## AlZn$_{2}$Ni in #38, without spin polarization
DFT (r2SCAN) results
volume: 13.6 Å³/atom

## SrCu3 in P-3
DFT (r2SCAN) results
volume: 22.1 Å³/atom

## Nb$_{3}$GaN$_{6}$ in #62
DFT (r2SCAN) results
volume: 11.9 Å³/atom

## B8 magnesium telluride
r²SCAN+rVV10 results
volume: 27.3 Å³/atom
observed: MgTe (P63mc): volume 33.00 Å³/atom (diffraction)

## ZrK$_{2}$Rb$_{2}$Po$_{4}$ in #62
DFT (r2SCAN) results
volume: 48.5 Å³/atom

## Cu5Se3 in P-3m1
r²SCAN+rVV10 results
volume: 17.1 Å³/atom

## beta-berlinite (aluminium phosphate)
DFT (r2SCAN) results
volume: 14.2 Å³/atom
observed: AlPO4 (P3121): volume 12.86 Å³/atom (diffraction)

## Pd$_{6}$NiSe$_{4}$ in #4
DFT (r2SCAN) results
volume: 17.1 Å³/atom

## YSr$_{2}$F$_{7}$ in #8
DFT (r2SCAN) results
volume: 13.9 Å³/atom

## AgTi$_{2}$ in #164
DFT (r2SCAN) results
volume: 17.3 Å³/atom

## HfGa$_{2}$O$_{3}$ in #7
DFT (r2SCAN) results
volume: 13.6 Å³/atom

## IrFeV$_{2}$ in #63, without spin polarization
DFT (r2SCAN) results
volume: 12.6 Å³/atom

## BVO in #14
DFT (r2SCAN) results
volume: 12.8 Å³/atom
observed: BiVO4 (Pbcn): volume 13.44 Å³/atom (diffraction)

## sulfur in #148
r²SCAN+rVV10 results
volume: 23.1 Å³/atom
observed: volume 23.56 Å³/atom (183 K, diffraction)

## Be$_{3}$NiO in #115
DFT-PBEsol results
volume: 7.8 Å³/atom

## Pt$_{2}$SiS$_{4}$ in #166
r²SCAN+rVV10 results
volume: 21.1 Å³/atom

## Li2MnSiO4 in Pc
hybrid DFT (HSE06) results
volume: 10.7 Å³/atom
observed: Li2MnSiO4 (Pmn21): volume 10.52 Å³/atom (295 K, diffraction)

## TaCr$_{3}$S$_{8}$ in #187
DFT (r2SCAN) results
volume: 18.7 Å³/atom

## Ba2WPN5 in P4/nmm
DFT (r2SCAN) results
volume: 15.2 Å³/atom

## Ta$_{2}$CuSe$_{4}$ in #156, without spin polarization
r²SCAN+rVV10 results
volume: 20.1 Å³/atom

## Sn3S5 in Pnma
r²SCAN+rVV10 results
volume: 24.7 Å³/atom

## Mn5AgGe4 in P21/m
DFT (r2SCAN) results
volume: 16.4 Å³/atom

## MoScO$_{3}$ in #2
hybrid DFT (HSE06) results
volume: 11.6 Å³/atom

## AlGe$_{3}$N$_{5}$ in #31
DFT (r2SCAN) results
volume: 11.8 Å³/atom